{"compound": "carbon ditelluride", "space_group": "Pbcn", "method": "HSE06+D3", "length of lattice vector a [Å]": 6.621, "b lattice parameter [Å]": 8.574, "lattice constant c [Å]": 8.172, "mass per unit volume [g/cc]": 3.826, "⟨d_NN⟩ [Å]": 1.895, "shortest C–X distance (X in the first shell) [Å]": 1.895}
{"compound": "palladium diselenide", "space_group": "Pa-3", "measured": "PdSe2 (distorted pyrite-type orthorhombic, Pbca): density = 6.77 g/cm³", "method": "DFT-PBEsol", "length of lattice vector a [Å]": 6.151, "mass per unit volume [g/cc]": 7.545, "⟨d_NN⟩ [Å]": 2.489}
{"compound": "BaTa4C6", "space_group": "P4/mmm", "method": "DFT-r2SCAN", "length of lattice vector a [Å]": 4.276, "lattice constant c [Å]": 9.112, "mass per unit volume [g/cc]": 9.299, "⟨d_NN⟩ [Å]": 2.188, "shortest Ba–X distance (X in the first shell) [Å]": 3.024, "d_max from Ba to its first coordination shell [Å]": 3.227}
{"compound": "cerium fluorosulfide", "space_group": "P4/nmm", "measured": "a = 4.01 Å (PbFCl type, X-ray powder diffraction), density = 5.678 g/cm³ (tetragonal PbFCl type, X-ray density)", "method": "DFT-PBEsol", "length of lattice vector a [Å]": 3.881, "lattice constant c [Å]": 6.896, "mass per unit volume [g/cc]": 6.112, "⟨d_NN⟩ [Å]": 2.634}
{"compound": "SnSSe", "space_group": "P63mc", "system": "+3% biaxial strain parallel to (0001)", "method": "r2SCAN+D3(BJ)", "length of lattice vector a [Å]": 3.854, "lattice constant c [Å]": 11.94, "mass per unit volume [g/cc]": 4.968, "⟨d_NN⟩ [Å]": 2.660, "shortest S–X distance (X in the first shell) [Å]": 2.634, "d_max from S to its first coordination shell [Å]": 2.634}
{"compound": "MoRh3Al2", "space_group": "P4/mmm", "system": "under uniaxial strain of +1.5% in the [001] direction", "method": "DFT-r2SCAN", "length of lattice vector a [Å]": 2.854, "lattice constant c [Å]": 10.09, "mass per unit volume [g/cc]": 9.266, "⟨d_NN⟩ [Å]": 2.595, "shortest Mo–X distance (X in the first shell) [Å]": 2.763, "d_max from Mo to its first coordination shell [Å]": 2.854}
{"compound": "Hf2Pt3Cu3", "space_group": "Pmmm", "system": "P = 1.5 GPa", "method": "DFT-r2SCAN", "length of lattice vector a [Å]": 3.953, "b lattice parameter [Å]": 4.005, "lattice constant c [Å]": 7.635, "mass per unit volume [g/cc]": 15.56, "⟨d_NN⟩ [Å]": 2.742, "shortest Pt–X distance (X in the first shell) [Å]": 2.743}
{"compound": "Sb4TeSe3Br4", "space_group": "P3m1", "method": "HSE06+D3", "length of lattice vector a [Å]": 8.146, "lattice constant c [Å]": 6.557, "mass per unit volume [g/cc]": 5.161, "⟨d_NN⟩ [Å]": 2.787}
{"compound": "C12H4I4O2S4", "space_group": "P-1", "measured": "a = 7.1, b = 7.729, c = 9.751 Å (single crystal, 300 K, synchrotron single-crystal X-ray diffraction, on the paper's own axes)", "method": "r2SCAN+D3(BJ)", "length of lattice vector a [Å]": 6.901, "b lattice parameter [Å]": 7.515, "lattice constant c [Å]": 9.765, "mass per unit volume [g/cc]": 3.092, "⟨d_NN⟩ [Å]": 1.426}
{"compound": "SrIrNi", "space_group": "Imma", "method": "DFT-r2SCAN", "length of lattice vector a [Å]": 5.247, "b lattice parameter [Å]": 5.373, "lattice constant c [Å]": 7.580, "mass per unit volume [g/cc]": 10.52, "⟨d_NN⟩ [Å]": 2.794}
{"compound": "ScInGaAlAs4", "space_group": "Pm", "system": "P = 2 GPa", "method": "DFT-r2SCAN", "length of lattice vector a [Å]": 7.228, "b lattice parameter [Å]": 4.094, "lattice constant c [Å]": 7.231, "mass per unit volume [g/cc]": 4.644, "⟨d_NN⟩ [Å]": 2.488, "shortest Ga–X distance (X in the first shell) [Å]": 2.445}
{"compound": "Mo4Ir2PtAg", "space_group": "Pmm2", "method": "DFT-r2SCAN", "length of lattice vector a [Å]": 2.753, "b lattice parameter [Å]": 4.475, "lattice constant c [Å]": 9.829, "mass per unit volume [g/cc]": 14.69, "⟨d_NN⟩ [Å]": 2.743, "shortest Mo–X distance (X in the first shell) [Å]": 2.729}
{"compound": "ZnSnSSe", "space_group": "P63mc", "system": "-1% biaxial strain parallel to (0001)", "method": "r2SCAN+rVV10", "length of lattice vector a [Å]": 3.886, "lattice constant c [Å]": 15.80, "mass per unit volume [g/cc]": 4.743, "⟨d_NN⟩ [Å]": 2.479, "shortest Sn–X distance (X in the first shell) [Å]": 2.608, "d_max from Sn to its first coordination shell [Å]": 2.782}
{"compound": "TiVB2", "space_group": "Pmc21", "system": "P = 5 GPa", "method": "DFT-r2SCAN", "length of lattice vector a [Å]": 2.975, "b lattice parameter [Å]": 4.424, "lattice constant c [Å]": 5.838, "mass per unit volume [g/cc]": 5.206, "⟨d_NN⟩ [Å]": 2.021, "shortest B–X distance (X in the first shell) [Å]": 1.777}
{"compound": "Hf2TiTe6", "space_group": "C2/m", "system": "+2% biaxial strain parallel to (100)", "method": "r2SCAN+D3(BJ)", "length of lattice vector a [Å]": 17.43, "b lattice parameter [Å]": 3.976, "lattice constant c [Å]": 8.441, "mass per unit volume [g/cc]": 6.982, "⟨d_NN⟩ [Å]": 2.827, "shortest Ti–X distance (X in the first shell) [Å]": 2.791}
{"compound": "Pt3Ni2CuAl6", "space_group": "Cmmm", "system": "-1.5% biaxial strain parallel to (001)", "method": "DFT-r2SCAN", "length of lattice vector a [Å]": 5.698, "b lattice parameter [Å]": 17.21, "lattice constant c [Å]": 3.263, "mass per unit volume [g/cc]": 9.632, "⟨d_NN⟩ [Å]": 2.583, "shortest Ni–X distance (X in the first shell) [Å]": 2.563}
{"compound": "CdTiTeO6", "space_group": "P-31c", "method": "DFT-r2SCAN", "length of lattice vector a [Å]": 5.168, "lattice constant c [Å]": 9.620, "mass per unit volume [g/cc]": 5.730, "⟨d_NN⟩ [Å]": 1.976}
{"compound": "Sr2SiCN4", "space_group": "C2/m", "method": "DFT-PBEsol", "length of lattice vector a [Å]": 11.31, "b lattice parameter [Å]": 3.987, "lattice constant c [Å]": 6.623, "mass per unit volume [g/cc]": 3.187, "⟨d_NN⟩ [Å]": 1.700, "angle between the a and c axes of the conventional cell [°]": 108.7}
{"compound": "Eu3Pt2Al7", "space_group": "R-3m", "method": "PBE+U", "length of lattice vector a [Å]": 5.735, "lattice constant c [Å]": 26.37}
{"compound": "Ni2Cu", "space_group": "Immm", "method": "DFT-r2SCAN", "length of lattice vector a [Å]": 2.481, "b lattice parameter [Å]": 3.500, "lattice constant c [Å]": 7.457, "mass per unit volume [g/cc]": 9.279, "⟨d_NN⟩ [Å]": 2.466}
{"compound": "Co2NiSiO4", "space_group": "Fmm2", "method": "DFT-HSE06", "length of lattice vector a [Å]": 6.308, "b lattice parameter [Å]": 6.293, "lattice constant c [Å]": 8.982, "mass per unit volume [g/cc]": 5.004, "⟨d_NN⟩ [Å]": 1.762}
{"compound": "Mo2Cr2C3", "space_group": "C2/m", "system": "under uniaxial strain of +0.75% in the [010] direction", "method": "DFT-r2SCAN", "length of lattice vector a [Å]": 10.04, "b lattice parameter [Å]": 3.046, "lattice constant c [Å]": 5.076, "mass per unit volume [g/cc]": 7.412, "⟨d_NN⟩ [Å]": 1.997, "shortest C–X distance (X in the first shell) [Å]": 1.953}
{"compound": "Ge6SSe2Te3", "space_group": "C2/m", "system": "P = 0.5 GPa", "method": "DFT-r2SCAN", "length of lattice vector a [Å]": 21.08, "b lattice parameter [Å]": 4.069, "lattice constant c [Å]": 7.014, "mass per unit volume [g/cc]": 5.898, "⟨d_NN⟩ [Å]": 2.811, "shortest Se–X distance (X in the first shell) [Å]": 2.790}
{"compound": "Hf5SSe5Te4", "space_group": "P3m1", "method": "r2SCAN+D3(BJ)", "length of lattice vector a [Å]": 3.806, "lattice constant c [Å]": 32.15, "mass per unit volume [g/cc]": 7.532, "⟨d_NN⟩ [Å]": 2.717}